At the HISS level, the tetragonal B4CO4(1 1 0) surface (I-4) (8.1 Å thick) shows a theoretical direct gap E_g,dir of 7.225 eV.
According to HSE06, trigonal RhAgRb2Cl6 (P-3m1) has a theoretical direct gap E_g,dir of 3.215 eV.
At the PBEsol level, the (11-20) face of rhombohedral trizirconium tetranitride (Zr3N4) (R-3m) (5.1 Å thick) shows a theoretical direct gap E_g,dir of 0.601 eV. As measured, bulk Zr3N4 (cubic Th3P4 type, I-43d) has a band gap of 1.6 eV (direct; spectroscopy combined with theory, soft X-ray spectroscopy).
According to HSE12, a freestanding sheet of monoclinic ordered GeS0.5Se0.5 (P2_1/c) (2L) has a theoretical direct gap E_g,dir of 2.200 eV. In experiments on bulk GeS0.5Se0.5 (alloy, Pnma), the smallest direct gap is 1.38 eV (polarised absorption and photoreflectance).
At the HSE06 level, ceria (ceric oxide) shows a theoretical direct gap E_g,dir of 3.776 eV. Experiment gives CeO2 (Fm-3m) a smallest direct gap of 3.37 eV (fluorite, powder, diffuse reflectance).
At the PBEsol+D4 level, UO3 (P212121) shows a theoretical direct gap E_g,dir of 2.232 eV. In experiments on UO3 (P21), the band gap is 2.17 eV (experimental value quoted from Idriss).
At the vdW-DF-cx level, the (010) surface of Cs2NaVO4 (P21/m) (15.3 Å film) shows a theoretical direct gap E_g,dir of 3.640 eV.
At the HSE06 level, the (001) surface of Ag2SeO4 (Fddd) (15.7 Å film) shows a theoretical direct gap E_g,dir of 2.535 eV.
According to HISS, the (11-20) surface of Rb2YScS4 (P-3m1) (3.9 Å film) has a theoretical direct gap E_g,dir of 4.295 eV.
According to rev-vdW-DF2, a freestanding sheet of rhombohedral ordered Hf0.25Zr0.75S2 (R-3m) (1 monolayer) has a theoretical direct gap E_g,dir of 1.124 eV.
According to HSE06, the trigonal AgCsTeCl6(11-20) surface (P312) (6.9 Å thick) has a theoretical direct gap E_g,dir of 3.347 eV.
According to PBEsol+U, the (100) surface of NbVO5 (P4/nmm) (6.8 Å film) has a theoretical direct gap E_g,dir of 3.098 eV.
According to PBEsol+D3(BJ), the (0 1 0) face of monoclinic rubidium bisulfide (RbHS) (P2_1/m) (15.1 Å thick) has a theoretical direct gap E_g,dir of 2.915 eV.
At the HSE06 level, the trigonal Zn2SrF6(11-20) surface (P-31m) (5.3 Å thick) shows a theoretical direct gap E_g,dir of 6.966 eV.
At the rVV10 level, a freestanding sheet of monoclinic Ga6Te3SeS2 (Cm) (2L) shows a theoretical direct gap E_g,dir of 1.177 eV.
According to PBEsol, the monoclinic PdAg2O2(1 1 0) surface (C2/m) (5.6 Å thick) (remark: doubtful: the gap is so narrow that the bands may be crossed or inverted) has a theoretical direct gap E_g,dir of 0.166 eV.
According to HISS+SOC, cubic strontium polonide (SrPo) (Fm-3m) has a theoretical direct gap E_g,dir of 1.851 eV.
According to HSE06, the orthorhombic Au2RbAsS4(0 0 1) surface (I222) (8.6 Å thick) has a theoretical direct gap E_g,dir of 2.879 eV.
At the HSE06 level, the monoclinic ordered Cd0.8Hg0.2S0.8Te0.2(0 1 0) surface (Cm) (6.3 Å thick) shows a theoretical direct gap E_g,dir of 2.348 eV.
At the HSE06 level, orthorhombic Ga3As2Sb (Cmc2_1) shows a theoretical direct gap E_g,dir of 0.749 eV.
According to PBEsol, the zinc-blende copper monoiodide(1 1 0) surface (10.5 Å thick) has a theoretical direct gap E_g,dir of 1.595 eV. As measured, bulk CuI (F-43m) has a band gap of 3.0 eV.
According to rVV10, the (11-20) face of rhombohedral potassium hexafluoroarsenate(V) (KAsF6) (R-3m) (15.0 Å thick) has a theoretical direct gap E_g,dir of 5.428 eV.
According to optPBE-vdW, the orthorhombic Bi2MgSr2(1 1 0) surface (Cmc2_1) (9.4 Å thick) has a theoretical direct gap E_g,dir of 0.481 eV.
At the r2SCAN level, the (1 1 0) face of orthorhombic dipotassium peroxide (KO) (Cmce) (4.8 Å thick) shows a theoretical direct gap E_g,dir of 1.751 eV.